First-principles data

| Formula | Space group | Case | Functional | Calculated smallest direct gap [eV] | measured |
|---|---|---|---|---|---|
| ZnCd2Te3 | I-4m2, No. 119 | - | RPBE | 0.695 | - |
| Nb2WRuO8 | Cmm2 | - | vdW-DF-cx | 0.213 | - |
| ZnHgSiSe2S2 | P-4, No. 81 | (110) biaxial strain, ε_∥ = +3%, ε_⊥ = 0 | PBE0 | 2.871 | - |
| NbTaO5 | Pmm2, No. 25 | (001) biaxial strain, ε_∥ = +2%, ε_⊥ = 0 | PBE | 2.248 | - |
| SnZnO2 | P4mm, No. 99 | - | rev-vdW-DF2 | 1.653 | - |
| InGaAlN3 | P3m1 | +1.2% uniaxial strain along [0001] | HSE06@PBE | 1.455 | - |
| AlB3N4 | P-4m2, No. 115 | biaxially strained by +1.5% in the (110) plane | LDA | 3.385 | - |
| InScS2Se | P2/m, No. 10 | - | r²SCAN+rVV10 | 0.472 | - |
| theta-aluminum oxide | - | - | HSE06@PBE | 6.763 | Al2O3 (R-3c): band gap = 8.8 eV |
| AlGa3P4 | P3m1, No. 156 | +1% uniaxial deformation along [0001] | HSE06@PBE | 2.401 | - |
| SnPbCs4Se6 | Cm, No. 8 | (001) biaxial strain, ε_∥ = +3%, ε_⊥ = 0 | HSE06@PBE | 1.928 | - |
| Cd2HgS3 | P3m1 | - | PBEsol | 0.324 | - |